According to DFT-PBEsol, Co3NiSi4 (R3) (at 3 GPa) has a volume of 10.5 Å³/atom.

At the GFN1-xTB (tight binding) level, wurtzite gallium phosphide (-1% uniaxial strain along [11-20]) (remark: without LO-TO splitting) shows a highest zone-center phonon of 315 cm-1. Experimentally, unstrained GaP (F-43m) has a highest zone-centre phonon of 364.8 cm⁻¹ (far-infrared ellipsometry).

At the DFT-PBEsol level, HfSiC2 (P63mc) (at 5 GPa) shows a lowest optical phonon at the zone centre (negative if imaginary) of 39.87 cm⁻¹.

At the DFT-PBE level, cubic potassium hexachlorostannate shows a formation energy of -1.48 eV/atom. In the lab, it shows a formation enthalpy of -1.748 eV/atom (single crystal, 298 K).

At the DFT-PBE level, LaRu3GeSi (P6/mmm, hexagonal) shows a density of states within about 0.4 eV of the Fermi level of 0.865 states/eV per atom.

According to RPBE, C15 ScAl2 (Fd-3m) (remark: doubtful: it includes the strain energy of another functional's geometry) has a formation energy of -0.48 eV/atom. Experimentally, ScAl2 (Fd-3m) has a formation enthalpy of -141.6 kJ/mol (reaction calorimetry).

According to PET-MAD-S 1.6 (machine-learned potential), Cd2BeS2Se (Imm2) (remark: without LO-TO splitting) has a highest zone-center phonon of 556 cm-1.

According to DFT-PBEsol, Tl3AsO3 (R3m, rhombohedral) has an electron effective mass of 0.58 m_e.